weberite Ca2Sb2O7(110), terminated by a half-occupied layer of O, with O and 2 O beneath, from the bulk band edges | HSE | ionization energy: 8.0 eV
chalcopyrite-ordered GaInAs2(101), terminated by a half-occupied layer of As, with Ga beneath, from the bulk band edges | r2SCAN+rVV10 | ionization energy: 4.8 eV
MnNiF6(01-12) in R-3, rhombohedral, F-terminated, with 2 F beneath, from the bulk band edges | r2SCAN+U | ionization energy: 9.6 eV
NbK3S4(011) in Pnma, orthorhombic, S-terminated, with KS beneath, from the bulk band edges | HSE | ionization energy: 5.9 eV
ZrHf7O16(001) in P1, triclinic, terminated by 2 O, with 2 O, 2 Hf and HfZr beneath, from the bulk band edges | HSE | ionization energy: 8.6 eV
Mn3NbP4O16(101) in P1, triclinic, O-terminated, with O and O beneath, from the bulk band edges | r2SCAN+U | ionization energy: 7.0 eV
InZnON(010) in Pmc21, orthorhombic, InO-terminated, with ZnN beneath, from the bulk band edges | r²SCAN | ionization energy: 5.2 eV
TiBa4As4(100) in P-43n, cubic, terminated by 2 Ba, with 2 As (out of Ba4As2) and Ti beneath, from the bulk band edges | r2SCAN+rVV10 | ionization energy: 2.5 eV
ZnKAs(11-20) in P63/mmc, hexagonal, terminated by a half-occupied layer of ZnKAs, with ZnKAs beneath, from the bulk band edges | HSE | ionization energy: 3.9 eV
rock-salt CaTe(210), CaTe-terminated, with CaTe beneath, from the bulk band edges | HSE | ionization energy: 5.0 eV
CuBaP2O7(001) in P-1, triclinic, CuPO3-terminated, with O beneath, from the bulk band edges | r²SCAN | ionization energy: 7.4 eV
SnCaO3(0001) in R-3, rhombohedral, Ca-terminated, with 3 O beneath, from the bulk band edges | HSE | ionization energy: 5.2 eV; vs lab value: SnCaO3 (Pnma): ionisation energy = 8.207 eV (film, 17 nm, in situ UPS)
Ga2InAg3Se6(105) in I-4, tetragonal, Se-terminated, with Ga and Se beneath, from the bulk band edges | HSE | ionization energy: 6.0 eV
InTa3O9 in P21/m, (001) surface, ending in 2 O over In, from the bulk band edges | HSE | ionization energy: 8.3 eV
GaF3 in R-3c, (11-20) surface, ending in half a plane of F over half a plane of F and F, from the bulk band edges | HSE | ionization energy: 13.6 eV
pseudo-scheelite ReCsO4(101), O-terminated, with Cs beneath, from the bulk band edges | HSE | ionization energy: 8.0 eV